DFT results

- hexagonal TaV₂N₃ (tantalum vanadium nitride) (space group #187): DFT (PBE) volumetric mass density 9.479 g cm⁻³, average nearest-neighbor distance 2.114 Å, a 2.832 Å, cell parameter along the c axis 8.196 Å, ⟨d_NN⟩ (V site, 6-fold coordination) 2.096 Å
- Mo (space group Im-3m), +1.2% uniaxial strain along [111]: EAM (force field) strain energy per atom 2.001 meV/atom, axial stress under uniaxial loading (tensile positive) 3.377 GPa
- monoclinic TiMoTe₄ (titanium molybdenum telluride) (space group #11), -1.5% biaxial strain in the (001) plane: DFT-LDA volume 24.6 Å^3/atom
- WMoS2Se2 (space group R3m): PBE+D3(BJ) (remark: without LO-TO splitting) highest Γ-point phonon frequency 439 1/cm
- brookite titania (space group #61), -1% uniaxial strain along [010]: GFN1-xTB (tight binding) volume 9.6 Å^3/atom [expt.: unstrained TiO2 (Pbca): volume 10.72 Å³/atom (diffraction)]
- monoclinic HfSn₂GeO₈ (space group #8): SevenNet-0 (machine-learned potential) E_form -2.07 eV/atom
- WMoO6 (space group Cmm2), -1.5% uniaxial strain along [001]: WC computed energy gap 1.29 eV
- L10 PtZn, at 3 GPa: MS2 mean density of states in a window of roughly ±0.2 eV centred on E_F 0.221 states/eV per atom, Fermi velocity averaged over the Fermi surface 11.55 10⁵ m/s